Computed values

Mn4AsP3 (P-6m2) / r²SCAN / formation enthalpy: -0.37 eV per atom
CsSrAs (No. 129) / r²SCAN / theoretical direct band gap: 1.59 eV
Ba2TcO4 (No. 139) / r²SCAN / formation enthalpy: -2.57 eV per atom
K2NiF4-type La2NiO4 / r²SCAN / volume: 13.4 Å³/atom [experimental value: volume 13.61 Å³/atom (diffraction)]
BaLaO(BO3) (No. 113) / r²SCAN / theoretical density: 5.30 g/cm³ / E_compound − E_competing phases: 93 meV per atom / cohesive energy E_c: 6.53 eV per atom
LaCoO2F (No. 123) / r²SCAN / magnetic moment: 0.00 μB per atom
CuCrO2 (R-3m) / PBE+U / site magnetic moment (max.): 2.51 μ_B / volume magnetization μ_0M: 0.00 T / energetic preference for ferromagnetism over the lowest-lying alternative ordering: -1 meV per magnetic atom [experimental value: ordered moment 2.8 μB (single crystal, for Cr, 5 K, neutron diffraction)]
CrVO3 (No. 148) / r2SCAN+U / magnetic moment: 0.00 μB per atom
HfOsP (No. 189), wavelength: 633, thickness: 10 / r²SCAN / chroma C*: 2 / total solar absorptance of a smooth, flat surface: 49 % / T_vis (10 nm film): 24 % / hyperbolic bandwidth: 0.00 eV
HfRe (No. 221) / r²SCAN / magnetic moment: 0.00 μB per atom
LaMn2O6 (No. 162) / r²SCAN / volume: 12.1 Å³/atom
Mn4Ir2TlTe2 (I4/mmm) / r²SCAN / magnetic moment: 0.00 μB per atom
manganese(II) oxide (No. 136) / PBE+U / theoretical density: 4.03 g/cm³ [experimental value: MnO (manganosite, cubic, Fm-3m): density 5.37 g/cm³]
NaMn2GaO4 (No. 121) / r²SCAN / theoretical density: 4.27 g/cm³ / E_compound − E_competing phases: 36 meV per atom / cohesive energy E_c: 4.67 eV per atom
NdMnSi (P4/nmm) / r²SCAN / theoretical density: 5.99 g/cm³ / E_compound − E_competing phases: -61 meV per atom / density of states at the Fermi energy: 0.18 per eV per atom
SrSiO2(OH)2 (No. 100) / r²SCAN / magnetic moment: 0.00 μB per atom
FeCrO3 (No. 148) / r2SCAN+U / strain ε of the best symmetry-retaining coincidence lattice with Ni(111): 2.2 % / minimal coincident interface area (MCIA) with Ni(111) at 2% tolerance: 68 Å² / epitaxial strain on Ni(111) (best simple symmetry-preserving lattice match): 2.2 % / in-plane strain for the best simple epitaxial match to the nickel (111) substrate: 2.2 %
cesium manganese chloride (No. 166) / r2SCAN+U / magnetic moment: 0.00 μB per atom
BaLaFe2O5 (No. 123) / r2SCAN+U / volume: 13.6 Å³/atom
K6CrMoO7F4 (No. 156) / r²SCAN / theoretical density: 2.84 g/cm³ / E_compound − E_competing phases: 26 meV per atom / cohesive energy E_c: 4.46 eV per atom
B3 lithium chloride / HSE06 / theoretical band-gap energy: 7.38 eV [experimental value: LiCl (Fm-3m): band gap 9.4 eV]
Co7Si3 (No. 166) / r²SCAN / formation enthalpy: -0.27 eV per atom
Mn2PtTe (Cmme) / r²SCAN / site magnetic moment (max.): 4.07 μ_B / volume magnetization μ_0M: 0.00 T / unsigned degree of spin polarisation at E_F: 0.0 % / energetic preference for ferromagnetism over the lowest-lying alternative ordering: -252 meV per magnetic atom
Mn6NiZnSn (No. 156) / r²SCAN / theoretical density: 7.11 g/cm³ / E_compound − E_competing phases: 49 meV per atom / cohesive energy E_c: 3.26 eV per atom / density of states at the Fermi energy: 0.52 per eV per atom